Computed values

## orthorhombic In2AlP2As(100) (Imm2, no. 44), 8.3 Å thick film
RPBE results
remark: doubtful: it includes the strain energy of another functional's geometry
surface energy γ: 0.5 J/m²

## trigonal Mg2Zn4SSe5 (P3m1, no. 156)
r²SCAN+rVV10 results
calculated VBM–CBM gap: 2.1 eV

## IrO2 (P42/mnm), F substituting for O, 1 in 16
PBE results
lattice constant a: 4.561 angstrom
lattice constant c: 3.199 angstrom
average of the 3 shortest interatomic distances from the doping site: 2.104 angstrom
ΔV/V (per-atom volumes): 1.180 %

## monoclinic NbAs2(100) (C2/m, no. 12), 16.4 Å thick film
HSE06 results
calculated VBM–CBM gap: 0.0 eV
experimental value: bulk NbAs2 (C2/m): band gap 0 eV (a metal, no gap)

## rock salt AgCl (Fm-3m, no. 225)
PBE+D3 results
remark: doubtful: it includes the strain energy of another functional's geometry
formation energy: -0.5 eV atom⁻¹
experimental value: formation enthalpy -127 kJ/mol, or -0.6581 eV/atom (298.15 K)

## NbS2Cl2 (C2/m), neutral S-on-Cl antisite, 30-atom cell
PBE+D3(BJ) results
total magnetization of the cell: 1 μB
largest local magnetic moment (spin contribution): 0.321 μB

## CuO (P42/mmc), (101) surface, 7.6 Å film
vdW-DF2 results
electron work function: 5.7 eV
experimental value: CuO (tenorite, C2/c): work function 5.3 eV

## hexagonal Na6SbBi(11-20) (P-6m2, no. 187), 8.0 Å thick film
LDA results
remark: doubtful: it includes the strain energy of another functional's geometry
surface energy γ: 0.5 J/m²

## tetragonal AgCuSn(001) (I4/mmm, no. 139), 19.2 Å thick film
PBEsol results
DOS near EF (about ±0.2 eV): 0.331 states/eV per atom

## orthorhombic PtGe(001), 12.3 Å thick film
PBE results
electron work function: 4.6 eV

## cubic SrF2(311), 5.3 Å thick film
r²SCAN+D3(BJ)-ATM results
ionisation energy: 6.5 eV
experimental value: SrF2 (Fm-3m): ionisation energy 10.96 eV (printed as work function, counted from valence band top)

## hexagonal Sn2CGe (P63mc, no. 186)
PBE results
remark: doubtful: it includes the strain energy of another functional's geometry
formation energy: 0.7 eV atom⁻¹

## NbC, (001) surface slab, about 11 Å thick, with titanium in place of the outermost niobium
PBE results
mean distance to the closest neighbouring atom: 2.149 angstrom
thickness d from the bottommost to the topmost atom: 8.852 angstrom
nearest-neighbor distance between a substituted site and the rest of the film: 2.051 angstrom

## rhombohedral TiWC2(11-20) (R-3m, no. 166), 7.6 Å thick film
r²SCAN+rVV10 results
DOS near EF (about ±0.2 eV): 0.460 states/eV per atom

## anduoite (RuAs2), (100)-oriented surface, 8.1 Å thick film
PBEsol results
surface energy γ: 2.3 J/m²

## B4AlSb2As3 (Imm2)
PBE results
reciprocal of the direction-averaged inverse hole effective mass: 0.303 m_0
formation energy referenced to the Cm phases of B4AlSb5 and B4AlAs5: 51.44 meV per atom